Calculated properties

spinel V₂MnO₄ by r2SCAN+D4 -> c33 218 GPa, c44 65.7 GPa, c66 65.7 GPa
tetragonal CdMoTeO₆ (cadmium telluromolybdate) (space group P4̄2₁m, no. 113) by vdW-DF2 -> a 5.435 Å, cell length c 9.403 Å; vs observed: a = 5.286 Å (tetragonal)
cubic NdB₆ (neodymium hexaboride) (space group Pm3̄m, no. 221) by RPBE -> formation enthalpy -0.46 eV/atom; vs observed: formation enthalpy -327 kJ/mol (at 298 K)
tetragonal SnGa₄Ba₄Se₁₂ (space group P4̄2₁c, no. 114), on the r2SCAN+rVV10 structure by HSE06 with spin-orbit coupling -> computed minimum direct band gap 2.29 eV; vs observed: band gap 2.16 eV (tetragonal)
tetragonal ZrSiO₄ (zirconium(IV) silicate) (space group I4₁/amd, no. 141) by LAK -> bulk modulus B_0 222 GPa; vs observed: bulk modulus 223.9 GPa (zircon, 298 K, adiabatic)
alpha-zirconium tungstate by r2SCAN+D4 -> c33 155 GPa, c44 26.7 GPa, c66 26.7 GPa; vs observed: C44 27.4 GPa (alpha, cubic, 300 K, resonant ultrasound)
ZnAs2 (space group P21/c) by HSEsol -> a 9.208 Å, unit-cell parameter b 7.658 Å, cell length c 7.966 Å, β 102.48 deg; vs observed: a = 9.287, b = 7.691, c = 8.01 Å (X-ray diffraction, on the paper's own axes)
Sr-åkermanite (distrontium magnesium disilicate) (space group P4̄2₁m, no. 113) by optB86b-vdW -> a 8.031 Å, cell length c 5.169 Å; vs observed: a = 8.011, c = 5.164 Å (295 K, powder XRD)
tetragonal europium(III) vanadate (space group I4₁/amd, no. 141) by B3LYP -> computed minimum direct band gap 3.26 eV
monoclinic Na₂Ti₃O₇ (disodium trititanate) (space group P2₁/m, no. 11) by PBE+D3 -> a 8.531 Å, unit-cell parameter b 3.793 Å, cell length c 9.138 Å, β 101.76 deg
CeOs4P12 (space group Im-3) by vdW-DF3-opt2 -> c33 349 GPa, c44 118 GPa, c66 118 GPa
siderite (iron(II) carbonate) (space group R3̄c, no. 167) by HSEsol -> a 4.651 Å, cell length c 15.164 Å; vs observed: a = 4.688, c = 15.375 Å (siderite)
tetragonal dimolybdenum nitride by revPBE -> formation enthalpy -0.17 eV/atom; vs observed: formation enthalpy -81.89 kJ/mol (powder, 298 K, combustion calorimetry)
monoclinic WCl₄ (tungsten(IV) chloride) (space group C2/m, no. 12) by DFT-PBEsol -> computed band-gap energy 0.23 eV
L12 Fe3Pt (space group Pm-3m) by BLYP -> formation enthalpy -0.09 eV/atom
half-Heusler LuPtBi (space group F-43m) by r2SCANh -> a 6.608 Å; vs observed: a = 6.586 Å (295 K, powder X-ray diffraction refinement)
C14 Mn₂Sc by r2SCAN+rVV10 -> energy of cohesion 3.85 eV/atom
orthorhombic Sn₄Ba₈S₁₅ (space group Pca2₁, no. 29) by r2SCAN0 -> computed band-gap energy 3.88 eV; vs observed: band gap 2.31 eV (orthorhombic)
α-GeSe (space group Pnma) by DFT-PBE (remark: of the electrons alone, at long wavelengths) -> refraction index 3.79, linear birefringence 0.306; vs observed: refractive index 4.25 (at 589 nm)
bcc molybdenum by B3LYP -> volume 16.0 Å3/atom; vs observed: volume 15.59 Å³/atom (diffraction)
monoclinic Na₂B₈O₁₃ (sodium octaborate) (space group P2₁/c, no. 14) by PBE0 -> computed minimum direct band gap 7.97 eV
Heusler InTiPd₂ by PBE+D3 -> formation enthalpy -0.59 eV/atom
half-Heusler BiPdGd by r2SCAN+D3 -> computed minimum direct band gap 0.35 eV; vs observed: band gap 0.08 eV (polycrystal, Arrhenius slope of high-temperature resistivity)
cubic silicon hexaboride by DFT-r2SCAN -> volume 10.1 Å3/atom; vs observed: volume 10.06 Å³/atom (diffraction)